First-principles data

r2SCAN gives Au4Sm2Pr3 (P6_3/mcm, No. 193) a K0 of 63 GPa. PBE predicts that La4O4Se3 (Amm2, No. 38) has a magnetic moment per atom of 0.00 μB per atom. PBEsol+U+V gives Fe2NiLi2O5 (C2/m, No. 12) (element: Fe) an average linear-response Hubbard U of 5.53 eV, an average metal–ligand intersite Hubbard V from linear response of 0.80 eV and a PBEsol+U+V d-orbital weight at the VBM of 15 %. r2SCAN+U gives Mn2NbMoO6 (R3) a magnetic moment per atom of 0.70 μB per atom. PBE gives Dion–Jacobson Nb3Sr2RbO10 a mass density of 4.80 g/cm3, a signed distance to the hull of all other phases (positive above) of 2 meV per atom and an E_coh of 6.31 eV per atom. a learned potential, on a structure that the potential relaxed and DFT didn't predicts that BiRhTb (P6_3mc, No. 186) has a mean atomic volume of the structure optimised with a machine-learned potential and not with DFT of 22.24 Å^3/atom, an E_f (MLIP energy and geometry, not DFT-relaxed) of -0.771 eV per atom and a ML-potential decomposition energy (negative if stable, structure relaxed by the potential and not by DFT) of 56 meV per atom. r2SCAN+U+rVV10 predicts that ordered WI1.5Cl1.5 (P-62m, No. 189) has a largest site-resolved magnetic moment of 1.99 μB and a volume magnetization μ0M of 0.25 T. r2SCAN+rVV10 predicts that ordered KNiBr1.5Cl1.5 (P6_3/mmc, No. 194) has a largest site-resolved magnetic moment of 1.49 μB, a volume magnetization μ0M of 0.00 T and an energy by which FM order is favored over the best competing order of -150.5 meV per magnetic atom. r2SCAN+rVV10 predicts that WO2Cl2 (Cc, No. 9) has a K0 of 33 GPa. r2SCAN+rVV10 gives Be2KF5 (C2/c, No. 15) a mean atomic volume of 12.4 Å^3/atom. r2SCAN+U predicts that Co4Cs3O8 (P1, No. 1) has a magnetic moment per atom of 0.07 μB per atom. r2SCANh predicts that BiLaO2Cl2 (P4/nmm, No. 129) has a ΔEf of -2.43 eV per atom. r2SCAN+rVV10 predicts that PbRbCl3 (R-3, No. 148) has a computed band gap of 4.02 eV. r2SCAN+rVV10 gives Ag2Tl2SiS4 (Fddd, No. 70) a magnetic moment per atom of 0.00 μB per atom. r2SCAN predicts that Co2BeO4 (Fd-3m, No. 227) has a mass density of 5.62 g/cm3, a signed distance to the hull of all other phases (positive above) of 18 meV per atom and an E_coh of 5.30 eV per atom. r2SCAN, from the elastic constants predicts that B-type Y2O3 has a vL (polycrystal) of 6.73 km/s, a S-wave velocity VS of the polycrystalline aggregate of 3.57 km/s and a Debye temperature θD calculated from elastic constants of 490 K. When Y2O3 (Ia-3) is measured, the longitudinal speed of sound is 6.876 km/s (polycrystal, 99.99% dense, ultrasonic pulse-echo) and the transverse speed of sound is 3.67 km/s (polycrystal, 99.99% dense, ultrasonic pulse-echo). When Y2O3 (cubic, Ia-3) is measured, the Debye temperature is 465 K (single crystal).